With r²SCAN, we obtain for rhombohedral Rb2TlSbI6 (R3) a computed band gap of 1.63 eV.
Calculations on trigonal Y3CI3 (P-31m) with r²SCAN yield a volume of 30.6 A^3/atom.
With r2SCAN+rVV10, we obtain for orthorhombic CsFeS2 (Immm) a maximum magnetic moment on an individual atom of 3.24 Bohr magnetons and a net magnetization of 0.00 T.
Calculations on trigonal Sr2NHF2 (P3m1) with HSE06 yield a computed band gap of 4.34 eV.
With r²SCAN, we obtain for orthorhombic Hf5Sn2Sb2 (Cmcm) a volume of 21.6 A^3/atom.
With r2SCAN+rVV10, we obtain for tetragonal PaSb2 (P4/nmm) a shear modulus μ of 46 GPa and a Young's modulus (Y) of 119 GPa.
Calculations on cubic LiMgP7 (P213) with r2SCANh yield a computed smallest direct band-gap energy E_g,dir of 2.20 eV, a density ρ of 2.15 g cm⁻³ and an E_compound − E_competing phases of 67 meV per atom.
With r2SCAN+rVV10, we obtain for Ag2CdSnTe4 (I-42m) a magnetization M of 0.00 μB per atom.
With r2SCAN with independent particles and HSE06's gap, where absorption reaches 1 per μm, we obtain for orthorhombic B2O3 (Fdd2) (gap: HSE06, wavelength: 589, thickness: 500) (remark: by direct transitions alone, 0.39 eV above the indirect gap) a photon energy at which the absorption coefficient reaches 1 μm⁻¹ of 7.91 eV.
Calculations on monoclinic Sm4Mg14Ni3Cd3 (Pm) with r²SCAN yield an E_f of -0.16 eV atom⁻¹.
Calculations on trigonal Ni2MnO3 (P-3m1) with r2SCAN+U yield a computed band gap of 2.69 eV.
Calculations on tetragonal YbBiO4 (I41/a) with PBEsol yield a Hubbard-I f-to-conduction-band excitation energy of 5.5 eV.
With a learned potential, on a structure that the potential relaxed and DFT didn't, we obtain for rhombohedral Li2SrC (R-3m) a MLIP-relaxed volume (no DFT relaxation) of 15.44 A^3/atom, a ΔE_f with both energy and relaxation from an ML potential instead of DFT of 0.435 eV atom⁻¹ and a machine-learned force field energy above the hull of competing phases (MLFF-optimised geometry, not optimised by DFT) of 515 meV per atom.
With r²SCAN, we obtain for triclinic MnNbO4 (P-1) a volume of 11.0 A^3/atom.
Calculations on hexagonal LiEuF3 (P63/mmc) with r2SCAN+rVV10 (remark: the magnetic order is undecided) yield a maximum magnetic moment on an individual atom of 6.76 Bohr magnetons, a net magnetization of 1.12 T, an absolute DOS spin polarization at E_F of 98 % and an energetic preference for ferromagnetism over the lowest-lying alternative ordering of 1 meV per magnetic atom.
With PBE, we obtain for hexagonal ScVO4 (P6422) a density ρ of 2.10 g cm⁻³, an E_compound − E_competing phases of 46 meV per atom and a cohesive energy per atom of 6.51 eV atom⁻¹. In experiments on ScVO4 (I41/amd), the density is 3600 kg/m³.
With r²SCAN, we obtain for Ta2Co2NiSi (C2/m) a volume of 12.6 A^3/atom.
Calculations on tetragonal PbVO3 (P4mm) with r²SCAN yield a density ρ of 7.44 g cm⁻³, an E_compound − E_competing phases of 25 meV per atom and a cohesive energy per atom of 5.33 eV atom⁻¹.
Calculations on orthorhombic NbPdP (Pnma) with r²SCAN yield a K_0 of 194 GPa.
Calculations on rhombohedral SrCuF6 (R-3m) with r²SCAN (remark: the magnetic order is undecided) yield a magnetization M of 0.12 μB per atom.
Calculations on trigonal Gd3Ag2In (P-3m1) with r²SCAN yield a volume of 25.3 A^3/atom.
Calculations on tolbachite (CuCl2) (C2/m) (bands: r2scan) with r²SCAN yield a bandwidth W of the frontier d states of 0.88 eV, a maximum hopping amplitude t_max of the frontier d bands of 0.111 eV and a variation in orbital energy among the frontier d orbitals of 0.00 eV.
With r²SCAN, we obtain for tetragonal NaLi2MnP2 (I-42d) an E_f of -0.61 eV atom⁻¹.
Calculations on monoclinic CsLiMoO4 (Cc) with r2SCANh yield a computed smallest direct band-gap energy E_g,dir of 5.97 eV, a density ρ of 3.51 g cm⁻³ and an E_compound − E_competing phases of -24 meV per atom. As measured, CsLiMoO4 (F-43m) has an optical gap of 4.2 eV (single crystal, optical absorption edge).
Calculations on tetragonal CsMnF4 (P4/mbm) with r2SCAN+U yield an E_f of -2.96 eV atom⁻¹.
With RPBE, we obtain for BePt(CN)2 (R3m) (compare: mixture) a GGA-RPBE atomic volume of 11.21 A^3/atom and a formation energy computed using the RPBE functional of 0.080 eV atom⁻¹.
Calculations on orthorhombic LiMgVO4 (Cmcm) with PBE yield a density ρ of 3.13 g cm⁻³, an E_compound − E_competing phases of -5 meV per atom and a cohesive energy per atom of 5.53 eV atom⁻¹.
Calculations on monoclinic NbV2O6 (C2/m) with r²SCAN yield an E_f of -2.75 eV atom⁻¹.
With r²SCAN, we obtain for tetragonal RbSrBi (P4/nmm) a volume of 48.1 A^3/atom.
With PBE, we obtain for orthorhombic As2O3 (Ima2) a volume of 14.1 A^3/atom. Measurements on As2O3 (P21/c) find a volume of 15.41 Å³/atom (diffraction).
Calculations on monoclinic Li3Mn2BeP3 (Cm) with r2SCAN+rVV10 yield an E_f of -0.67 eV atom⁻¹.
Calculations on rhombohedral Ag2BiNbO6 (R3) with r²SCAN yield a density ρ of 7.22 g cm⁻³, an E_compound − E_competing phases of 118 meV per atom and a cohesive energy per atom of 4.48 eV atom⁻¹.